According to HSE06, MgIn2O4 (P4122) has a computed least direct gap of 3.07 eV.
At the r2SCAN level, Sc4Pb2C (I4/mmm) shows a density of 6.66 g/cm³, an energy above competing phases of -20 meV/atom, a cohesive energy of 4.96 eV/atom and a states at Fermi level of 0.08 per eV per atom.
Experiment gives Sc3Ni2Si3 (Cmcm) a volume of 15.80 Å³/atom (diffraction). At the r2SCAN level, Sc3Ni2Si3 (Cmcm) shows a volume of 15.6 Å³/atom.
According to a photodiode's simulation (drift-diffusion, with HSE06's gap and AMSET on r2SCAN's bands), GeSiO4 (I-4) has a bandwidth-efficiency product of 0.00 GHz and a quantum efficiency at 193 nm of 0.00 %.